[r2SCAN] Gd2 Li6 N6 U1 (P-31m, #162): crystallographic density Dx = 6.50 g/cm³, E_hull (compound itself excluded from the hull) = -34 meV per atom, cohesive energy Ec = 4.63 eV/atom
[r2SCAN] Cs3InO3 (Cmce), (001) surface (remark: on (001), next to Cs and O): r2SCAN dissociative adsorption energy of H2 (adjacent fragments) = -0.31 eV
[r2SCAN+rVV10] Cl2 Cs2 K2 Pd1 Te2 (Pbam, #55), (110) surface plane: VBM depth below vacuum = 2.8 eV
[HSEsol] Bi1 Ca2 O6 V1 (Cmc21, #36): net spin moment = 0.0 μB/atom
[r2SCAN] Cl2 S1 Zn2 (I-4m2, #119): crystallographic density Dx = 3.37 g/cm³, E_hull (compound itself excluded from the hull) = 4 meV per atom
[HSE06] B4 O8 Th1 (C2/c, #15): calculated band gap = 7.0 eV
[HSE06] Hf1 Mg1 O7 Si2 (Imma, #74): calculated band gap = 5.1 eV
[HSE06] chalcopyrite LiGaSe2: calculated band gap = 3.2 eV; vs expt.: band gap 3.3 eV (powder, diffuse reflectance)